First-principles data

| formula | symmetry | system | experiment | method | remark | net spin moment [μ_B/atom] |
|---|---|---|---|---|---|---|
| BaCu<sub>3</sub>O<sub>4</sub> | Cmmm | biaxially strained by +2% in the (010) plane | - | DFT-PBEsol | - | 0.1 |
| Pt<sub>8</sub>NiPd | P4/m | biaxially strained by +1.6% in the (001) plane | - | DFT (LDA) | - | 0.1 |
| Co<sub>3</sub>Pt<sub>6</sub>Cu<sub>2</sub>Ni | C2/m | - | - | DFT-HSE06 | - | 0.7 |
| CoPdAgIn | Pmmm | - | - | optB88-vdW | doubtful: it relaxed to a cell whose proportions differ from the given one's by over 8% | 0.3 |
| HfTi<sub>2</sub>Cu<sub>3</sub> | P-3m1 | in the HfTi<sub>2</sub>Zn<sub>3</sub> lattice | - | DFT-PBEsol | - | 0.4 |
| TiPt<sub>2</sub>Se<sub>4</sub>Te<sub>2</sub> | P-3m1 | - | - | r2SCAN+D3(BJ) | - | 0.0 |
| MgGdPtGe<sub>2</sub> | I-4m2 | - | - | DFT-PBEsol | - | 1.4 |
| CuO | Pca2<sub>1</sub> | in the SnO lattice | - | PBEsol+SOC | - | 0.3 |
| Fe<sub>2</sub>Ga<sub>2</sub>S<sub>5</sub> | P-3m1 | uniaxially strained by +2.4% along [11-20], zero transverse strain | - | DFT-HSE06 | not the ground state | 0.9 |
| SmIr<sub>2</sub>Sn<sub>2</sub> | I4/mmm | - | - | PBEsol+SOC | - | 1.2 |
| cubic perovskite SrFeO3 | Pm-3m | +1.5% uniaxial strain along [001] | unstrained SrFeO3 (Pm-3m): saturation moment per atom = 0.7 μB (in a saturating field, 4 K, pulsed-field magnetization along [111]) | r2SCAN+SOC | - | 0.8 |
| Ta<sub>2</sub>Mo<sub>2</sub>Se<sub>5</sub>Te<sub>3</sub> | P3m1 | - | - | DFT (LDA) | - | 0.0 |
| NiCo<sub>4</sub> | I4/m | - | - | BEEF-vdW | - | 1.4 |
| MoMn<sub>2</sub>Pt | P4/mmm | in the CrMn<sub>2</sub>Pt lattice | - | WC | - | 0.4 |
| Ce<sub>3</sub>AlN | Pm-3m | - | - | PBEsol+SOC | - | 0.3 |
| Pd<sub>4</sub>Ni | I4/mmm | uniaxially strained by +1% along [110] | - | DFT-HSE06 | - | 0.5 |
| MnCo<sub>2</sub>Al | Fm-3m | - | saturation moment per atom = 1.002 μB (polycrystal, 4.2 K, magnetisation at 70 kOe) | DFT-r2SCAN | - | 1.0 |
| CrAgSe<sub>4</sub> | P2/m | - | - | DFT (LDA) | - | 0.0 |
| Sc<sub>3</sub>Co<sub>2</sub>Ga | P4/mmm | uniaxially strained by -1.2% along [001] | - | DFT (LDA) | - | 0.1 |
| CrHfAs<sub>2</sub> | P-3m1 | biaxially strained by -1% in the (0001) plane | - | SCAN | - | 0.0 |
| BaFeRuO<sub>6</sub> | P312 | - | - | DFT-HSE06 | doubtful | 0.0 |
| Fe<sub>2</sub>CoPt<sub>6</sub>Ni<sub>3</sub> | C2/m | - | - | optPBE-vdW | - | 1.1 |
| FeCu<sub>2</sub>Ga<sub>4</sub> | I4/mmm | in the FeCu<sub>2</sub>Al<sub>4</sub> lattice | - | DFT-r2SCAN | doubtful: the cells may be in different spin or electronic states, so their differences needn't come from the stated change | 0.2 |
| NiIn<sub>2</sub> | Fm-3m | in the AuIn<sub>2</sub> lattice | - | DFT-r2SCAN | - | 0.0 |
| FePtSi2 | P4/mmm | - | - | SCAN | - | 0.4 |
| NiCo2Pd | P4mm | - | - | HLE17 | - | 1.1 |
| NiRe<sub>2</sub>O<sub>8</sub> | P-3m1 | - | - | SCAN+rVV10 | - | 0.2 |
| TiCu<sub>3</sub> | Pm-3m | - | - | HSE12s | - | 0.6 |
| W<sub>2</sub>CrSi<sub>2</sub>C<sub>5</sub> | P3m1 | in the W<sub>2</sub>HfSi<sub>2</sub>C<sub>5</sub> lattice | - | rSCAN | - | 0.2 |
| InFeF<sub>6</sub> | P-1 | uniaxially strained by -1% along [11-20] | - | DFT-r2SCAN | - | 0.0 |
| MnAu<sub>2</sub> | I4/mmm | in the TiAu<sub>2</sub> lattice | unstrained MnAu2 (tetragonal, I4/mmm): saturation moment per atom = 1.13 μB (in a saturating field, field-induced ferromagnetic state, fields up to 300 kOe, pulsed-field magnetization) | DFT-PBEsol | - | 1.3 |
| IrWO5 | I4mm | - | - | r2SCAN+SOC | - | 0.3 |